Computed values

| formula | symmetry | case | lab value | theory | remark | result |
|---|---|---|---|---|---|---|
| GaY4Te3(10-1) surface | P2/c, monoclinic | - | - | RPBE | on (10−1), N next to Y, H to Ga and Y | DFT-RPBE NH3 dissociation barrier starting from the gas-phase molecule 0.25 eV; ΔE‡(NH3* dissociation, RPBE) 1.01 eV; RPBE transition-state energy for NH3 dissociation 0.25 eV; DFT-RPBE energy of side-by-side NH3 dissociation products -0.67 eV |
| Hf4MgO9 | I-4, tetragonal | - | - | DFT (r2SCAN) | - | E_f -3.67 eV atom⁻¹ |
| TcAl7Ag7HF32 | P1, triclinic | - | - | DFT (r2SCAN) | - | atomic volume 12.6 Å3/atom |
| LiBaAgTe2 | I-4m2 | - | - | r²SCAN+rVV10 | - | magnetization M 0.00 μ_B/atom |
| Sn2Ru3Sc2 | I4/mmm, tetragonal | - | - | DFT (r2SCAN) | - | E_f -0.36 eV atom⁻¹ |
| ZnCs4Se3 | P213, cubic | - | - | G0W0 from r²SCAN (with r²SCAN's spin-orbit coupling added) | - | theoretical direct QP gap (G₀W₀+SOC) 4.01 eV; theoretical E_g,dir − E_g (G0W0+SOC) 0.05 eV |
| Ti6ON | P-31c | - | - | DFT (r2SCAN) | - | E_f -1.30 eV atom⁻¹ |
| AlLiGeSiN4 | I-4, tetragonal | - | - | DFT (r2SCAN) | - | E_f -1.03 eV atom⁻¹ |
| W2Ta5C5 | P4/nmm, tetragonal | - | - | DFT (r2SCAN) | - | magnetization M 0.00 μ_B/atom |
| Sn2Pd2Ir2Hf4SbAs(40-1) surface | C2, monoclinic | - | - | DFT (r2SCAN) | - | specific surface energy 1.86 J/m2 |
| InCuSr2O4 | P21/c, monoclinic | - | - | DFT (r2SCAN) | - | E_f -2.13 eV atom⁻¹ |
| copper metasilicate | Pmma, orthorhombic | - | - | r²SCAN+rVV10 | - | modulus of elasticity in shear 30 GPa; modulus of elasticity in tension 78 GPa |
| CoCu11Sr3RbO16(20-1) surface | C2/m, monoclinic | - | - | DFT (r2SCAN) | may be polar | specific surface energy 0.65 J/m2 |
| Ni3LiO6 | C2/m, monoclinic | - | - | DFT (r2SCAN) | - | mass density 4.66 g/cc; signed distance to the hull of all other phases (positive above) 23 meV per atom; atomisation energy per atom 4.44 eV atom⁻¹ |
| In4Rh2Hf5 | Pbam, orthorhombic | - | - | DFT (r2SCAN) | - | mass density 11.72 g/cc; signed distance to the hull of all other phases (positive above) -28 meV per atom; atomisation energy per atom 5.31 eV atom⁻¹; DOS at E_F 0.24 per eV per atom |
| Zr6GeN2Te | Pmmn | - | - | DFT (r2SCAN) | - | mass density 7.34 g/cc; signed distance to the hull of all other phases (positive above) 19 meV per atom; atomisation energy per atom 6.24 eV atom⁻¹; DOS at E_F 0.31 per eV per atom |
| tetraarsenic trisulfide | R3m, rhombohedral | - | - | r²SCAN+rVV10 | - | magnetization M 0.00 μ_B/atom |
| Ta4V2Re4O29 | R32 | - | - | r²SCAN+rVV10 | - | mass density 6.59 g/cc; signed distance to the hull of all other phases (positive above) 47 meV per atom; atomisation energy per atom 6.34 eV atom⁻¹ |
| Hg3Te2Se(132) surface | Imm2, orthorhombic | - | - | r²SCAN+rVV10 | - | specific surface energy 0.27 J/m2 |
| Rb2TeCl4 | I4/mmm, tetragonal | - | - | r²SCAN+rVV10 | - | compression modulus 14 GPa |
| MoNb2TiO10 | P21, monoclinic | - | - | rev-vdW-DF2 | - | magnetization M 0.00 μ_B/atom |
| Al2Ag2Te3S | C2, monoclinic | - | - | r²SCAN+rVV10 | - | compression modulus 52 GPa |
| TaTi4N4 | I4/m, tetragonal | - | - | DFT (r2SCAN) | - | compression modulus 270 GPa |
| kusachiite (copper bismuth oxide) | - | - | volume = 15.04 Å³/atom (diffraction) | hybrid DFT (HSE06) | - | atomic volume 15.3 Å3/atom |
| Ru4SrCsAs4(010) surface | Cmmm, orthorhombic | alternative slab cut | - | DFT (r2SCAN) | - | specific surface energy 0.60 J/m2 |
| InZn2MgNaS5 | P21/m, monoclinic | - | - | DFT (r2SCAN) | - | mass density 3.78 g/cc; signed distance to the hull of all other phases (positive above) 36 meV per atom; atomisation energy per atom 3.41 eV atom⁻¹ |
| Cr4GaB4 | P-4m2 | - | - | DFT (r2SCAN) | - | mass density 6.64 g/cc; signed distance to the hull of all other phases (positive above) 56 meV per atom; atomisation energy per atom 4.94 eV atom⁻¹; DOS at E_F 0.47 per eV per atom |
| GaCo3FeTi2Ge | Cmme, orthorhombic | - | - | DFT (r2SCAN) | - | magnetization M 0.00 μ_B/atom |
| PbGeO4 | I41/a, tetragonal | - | - | DFT (r2SCAN) | - | mass density 8.42 g/cc; atomisation energy per atom 4.34 eV atom⁻¹ |
| Co4SiSb2(11-20) surface | P63/mmc, hexagonal | - | - | DFT (r2SCAN) | - | specific surface energy 1.39 J/m2 |
| monoclinic Sn5Cu6 | - | - | volume = 17.78 Å³/atom (diffraction) | DFT (r2SCAN) | - | atomic volume 17.7 Å3/atom |
| Ta2Zn4O9 | P-3c1, trigonal | - | - | r²SCAN+rVV10, averaged at 300 K | - | direction-averaged hole mass 1.61 m_e |